| Formula | Space group | Method | Result | lab value |
|---|---|---|---|---|
| hexagonal close-packed Lu | - | r2SCANh | Debye temperature 214 K | Debye temperature 185 K (0 K, from elastic constants) |
| Nd$_3$Ni$_{13}$B$_2$ | P6/mmm | r²SCAN | volume 13.0 Å³/atom | volume 13.14 Å³/atom (diffraction) |
| cubic Hf3N4 | I-43d | PBE | isotropic shear modulus 116 GPa; isotropic Young's modulus 292 GPa; isotropic Poisson's ratio 0.263; elastic constant C11 380 GPa; elastic constant C12 119 GPa; elastic constant C13 119 GPa | - |
| Pb4FeSb6S14 | P21/c | HSE06 | bulk modulus 23 GPa | - |